How well do first-principles methods describe stibnite Sb2S3 (Pnma)?

Bulk modulus: calculated: optB88-vdW 28.9 GPa; optB88-vdW, Reuss's bound, as under hydrostatic pressure 25.9 GPa; MS2 24.1 GPa; optB86b-vdW 30.9 GPa; PBEsol 30.1 GPa; r2SCANh, Reuss's bound, as under hydrostatic pressure 16.1 GPa; PBE 15.9 GPa; revPBE+D3, Reuss's bound, as under hydrostatic pressure 38.5 GPa; rVV10, Reuss's bound, as under hydrostatic pressure 28.6 GPa; r2SCAN0, Reuss's bound, as under hydrostatic pressure 15.6 GPa; r2SCAN 20.8 GPa; PBE0 17.2 GPa; rev-vdW-DF2 30.1 GPa; vdW-DF3-opt2 32.1 GPa | measured: 26.9 GPa (pressure-volume equation of state); 27.2 GPa (300 K, synchrotron powder XRD)
Pressure slope of the gap: calculated: r2SCAN+rVV10 -48.8 meV/GPa | measured: -70 meV/GPa
Volume: calculated: HSEsol 24.2 Å³/atom; PET-OMATPES (a learned potential that was trained on r2SCAN), at its own relaxed structure and not DFT's 25.77 Å³/atom; MACE-MPA-0+D3(BJ) (machine-learned potential) 23.98 Å³/atom; PET-OMat-S+D3(BJ) (machine-learned potential) 23.38 Å³/atom; HSE06 26.14 Å³/atom; PET-OMat (a learned potential that was trained on PBE), at its own relaxed structure and not DFT's 26.28 Å³/atom; optB86b-vdW 24.34 Å³/atom; optB88-vdW 25.12 Å³/atom; PBE+D3(BJ) 23.41 Å³/atom; MS2 25.13 Å³/atom; PET-MAD (a learned potential that was trained on r2SCAN), at its own relaxed structure and not DFT's 26.05 Å³/atom; vdW-DF3-opt2 24.21 Å³/atom; LDA 22.77 Å³/atom; PBEsol 23.62 Å³/atom | measured: 24.37 Å³/atom (diffraction); 24.36 Å³/atom (diffraction)